Calculated properties

ordered Sn0.125Si0.375Ge0.5 in R3m, -0.75% (0001) biaxial strain by SevenNet-l3i5 (machine-learned potential) → volume 23.4 Å3/atom
HfMoS4 in P-6m2 by r2SCAN+D3(BJ) → volume 19.8 Å3/atom
Li2BiSbO6 in P4/m by r2SCAN → volume 11.9 Å3/atom
As2B5P3 in R3m, +1.5% uniaxial deformation along [0001] by LDA → volume 12.2 Å3/atom
Cr2SeTe in Pmn21, +1.6% uniaxial strain along [100] by MACE-MPA-0 (machine-learned potential) (remark: doubtful) → volume 21.5 Å3/atom
CoSe in P63/mmc by PBEsol → volume 14.0 Å3/atom [measured: volume 15.12 Å³/atom (diffraction)]
CuGaSTe in R3m by PBEsol → volume 22.3 Å3/atom
AgB2CuH8 in P3m1 by PET-OMAD-S (machine-learned potential) → volume 9.0 Å3/atom
moissanite-6H (CSi), +1.5% uniaxial deformation along [0001] by non-SCC DFTB (tight binding) → volume 10.7 Å3/atom [measured: unstrained CSi (6-layer polytype, P63mc): volume 10.36 Å³/atom (diffraction)]
spinel LiNbO4Zn, +1% (100) biaxial strain by SevenNet-0 (machine-learned potential) → volume 11.7 Å3/atom [measured: unstrained LiNbO4Zn (P4122): volume 11.07 Å³/atom (293 K, diffraction)]
Al3AsGa2P4 in R3m by PET-OMAD-S (machine-learned potential) → volume 20.8 Å3/atom
HfTaCSi in R3m by SevenNet-l3i5 (machine-learned potential) → volume 14.8 Å3/atom
NbO6Sr2Zr in P4/mmm by SevenNet-l3i5 (machine-learned potential) → volume 14.2 Å3/atom
Al2AsBi in P-4m2 by SevenNet-0+D3(BJ) (machine-learned potential) → volume 26.7 Å3/atom
AlN3ScY in P3m1 by r2SCAN → volume 11.4 Å3/atom
InGaO3 in R-3 by PBE → volume 11.5 Å3/atom [measured: InGaO3 (P63/mmc): volume 11.42 Å³/atom (diffraction)]
Al3P2As in P3m1, +1.6% biaxial strain in the (0001) plane by PBE → volume 22.2 Å3/atom
monoclinic HfO2, -1.5% (001) biaxial strain by PBE → volume 11.5 Å3/atom [measured: unstrained HfO2 (P21/c): volume 11.53 Å³/atom (diffraction)]
brookite (O2Ti), +1.6% (010) biaxial strain by PBE → volume 11.1 Å3/atom [measured: unstrained O2Ti (Pbca): volume 10.72 Å³/atom (diffraction)]
KAsCO in R3m by SCAN → volume 26.9 Å3/atom
HfZrS3O in Amm2 by PBE → volume 19.8 Å3/atom
HgZnSe2 in P3m1 by PET-OMAD-S (machine-learned potential) → volume 25.5 Å3/atom
F7HfKNi in Cmcm by PBE+U → volume 14.5 Å3/atom
Ba2O6TiZr in P4mm, -2% (110) biaxial strain by PET-OMAD-S (machine-learned potential) → volume 13.3 Å3/atom
FH6NaO6Te in R3 by PBE → volume 9.9 Å3/atom
As2CdGe in Aem2 by PET-MAD-S 1.6 (machine-learned potential) → volume 25.4 Å3/atom
BaSrSb4O12 in P2/m, +1.5% uniaxial strain along [100] by PBEsol → volume 15.3 Å3/atom
GdNiRuSi2 in I-4m2, +1.5% uniaxial deformation along [001] by SevenNet-l3i5 (machine-learned potential) → volume 16.2 Å3/atom
MoNbSe4 in P-6m2 by PBE+D3(BJ) → volume 20.4 Å3/atom
BaAl2PbO6 in R32, at 12 GPa by PET-OMAD-S (machine-learned potential) → volume 10.5 Å3/atom
ordered W0.5Mo0.5S2 in P-6m2, +2% uniaxial deformation along [11-20] by optB88-vdW → volume 18.6 Å3/atom
cubic CaHfO3 by SevenNet-0 (machine-learned potential) → volume 13.8 Å3/atom